Na2FeGeF6 (P1) by HSE06 hybrid DFT => theoretical E<sub>g</sub> (direct) 3.89 eV
Bi2Ti2O7 (Fd-3m) by GW (G0W0 from r2SCAN) => theoretical E<sub>g</sub> (direct) 4.08 eV, QP weight at the VBM 0.75, spectral weight of the quasiparticle peak at the CBM 0.75, theoretical energy gap including spin-orbit interaction 3.57 eV, theoretical direct gap E<sub>g</sub>,dir with spin-orbit coupling included 3.57 eV; vs expt.: band gap 3.0 eV
orthorhombic RbCe<sub>2</sub>O<sub>4</sub> (Cmcm) by HSE06 hybrid DFT => theoretical E<sub>g</sub> (direct) 0.37 eV
monoclinic KLiMgO<sub>2</sub> (C2/m) by HSE06 hybrid DFT => theoretical E<sub>g</sub> (direct) 5.20 eV, theoretical energy gap including spin-orbit interaction 5.13 eV
Li2Fe(PO4)2 (P-1) by HSE06 hybrid DFT => theoretical E<sub>g</sub> (direct) 2.52 eV
Mg3HgSe4 (P-43m) by GW (G0W0 from r2SCAN) => theoretical E<sub>g</sub> (direct) 2.94 eV, QP weight at the VBM 0.77, spectral weight of the quasiparticle peak at the CBM 0.80, theoretical energy gap including spin-orbit interaction 2.83 eV, theoretical direct gap E<sub>g</sub>,dir with spin-orbit coupling included 2.83 eV
orthorhombic Ca<sub>2</sub>RhO<sub>4</sub> (Pbam) by HSE06 hybrid DFT => theoretical E<sub>g</sub> (direct) 1.57 eV
monoclinic FeNiSb<sub>6</sub> (C2/m) by HSE06 hybrid DFT => theoretical E<sub>g</sub> (direct) 0.12 eV, theoretical energy gap including spin-orbit interaction 0.00 eV; vs expt.: FeNiSb6 (alloy, Im-3): band gap 0.16 eV (approximate)
rock-salt TlBr by HSE06 hybrid DFT => theoretical E<sub>g</sub> (direct) 2.71 eV, theoretical energy gap including spin-orbit interaction 2.47 eV, theoretical direct gap E<sub>g</sub>,dir with spin-orbit coupling included 2.47 eV; vs expt.: TlBr (Pm-3m): smallest direct gap 3.05 eV (optical), band gap 2.8 eV
monoclinic C<sub>10</sub>H<sub>10</sub>N<sub>2</sub>O<sub>6</sub> (P2<sub>1</sub>/c) by HSE06 hybrid DFT => theoretical E<sub>g</sub> (direct) 2.58 eV, theoretical energy gap including spin-orbit interaction 2.57 eV
rhombohedral Li<sub>3</sub>CoGa<sub>3</sub>O<sub>8</sub> (R-3m) by r2SCAN+U => theoretical E<sub>g</sub> (direct) 2.09 eV
trigonal Nb<sub>3</sub>TeI<sub>3</sub>Cl<sub>4</sub> (P3m1) by HSE06 hybrid DFT => theoretical E<sub>g</sub> (direct) 1.59 eV, theoretical energy gap including spin-orbit interaction 1.44 eV, theoretical direct gap E<sub>g</sub>,dir with spin-orbit coupling included 1.50 eV
tetragonal K<sub>2</sub>Mg<sub>2</sub>BiSb (P4mm) by r2SCAN+rVV10 => theoretical E<sub>g</sub> (direct) 1.42 eV, theoretical energy gap including spin-orbit interaction 1.02 eV
monoclinic CuMgF<sub>5</sub> (P2<sub>1</sub>/c) by HSE06 hybrid DFT => theoretical E<sub>g</sub> (direct) 3.72 eV
rhombohedral CaBi<sub>2</sub>FeO<sub>6</sub> (R3) by HSE06 hybrid DFT => theoretical E<sub>g</sub> (direct) 1.13 eV, theoretical energy gap including spin-orbit interaction 1.06 eV
monoclinic Cs<sub>3</sub>Al<sub>2</sub>P<sub>3</sub> (P2<sub>1</sub>/m) by HSE06 hybrid DFT => theoretical E<sub>g</sub> (direct) 1.94 eV, theoretical energy gap including spin-orbit interaction 1.94 eV